MACE-MPA-0 (machine-learned potential) predicts that PtCo₃GeSi₃ (Pm) has a compression modulus of 178 GPa.

MACE-MPA-0 (machine-learned potential) gives Ti₅NbN₆ (P3̄m1) a compression modulus of 257 GPa.

GFN1-xTB (tight binding) predicts that Ge₄C (I4̄m2) has a compression modulus of 91 GPa.

As measured, MoSi2 (tetragonal, I4/mmm) has a bulk modulus of 191.8 GPa (sample density 5.991 g/cm3, about 96% dense). DFT (PBE) predicts that beta-MoSi2 (P6222) has a compression modulus of 207 GPa.

PET-MAD-S 1.6 (machine-learned potential) gives MgNbMo2 (P2/m) a compression modulus of 167 GPa.

DFT (PBEsol) predicts that cubic CaNbO₃ has a compression modulus of 193 GPa.

PET-OMat-S (machine-learned potential) gives ordered Ba₀.₅Ca₀.₅MnO₃ (Fm3̄m) (remark: not the ground state) a compression modulus of 117 GPa.

Measurements on Ni (Fm-3m) find a bulk modulus of 190 GPa (adiabatic). EAM (force field) predicts that fcc nickel has a compression modulus of 181 GPa.

GFN1-xTB (tight binding) predicts that Ga4AlAs5 (Imm2) has a compression modulus of 54 GPa.

Experiment gives CaB6 (Pm-3m) a bulk modulus of 170 GPa (powder, synchrotron XRD in a diamond anvil cell at room temperature). DFT-LDA gives CaB6 (Pm-3m) a compression modulus of 156 GPa.

PET-OMat-S (machine-learned potential) gives ordered MnSe₀.₅Te₀.₅ (P3m1) (remark: not the ground state) a compression modulus of 35 GPa.

MACE-MPA-0 (machine-learned potential) predicts that Fe₂Co₃Pd₃ (Pmmm) has a compression modulus of 172 GPa.

rev-vdW-DF2 gives WO2 (R3m) a compression modulus of 109 GPa.

PET-OMAD-S (machine-learned potential) predicts that ordered Hf₀.₅Zr₀.₅TaW (Pmma) has a compression modulus of 174 GPa.

PET-OMAD-S (machine-learned potential) gives IrRhAg₆ (P6̄m2) a compression modulus of 148 GPa.

PBE+D3(BJ) gives MoSeTe (P6₃mc) a compression modulus of 54 GPa.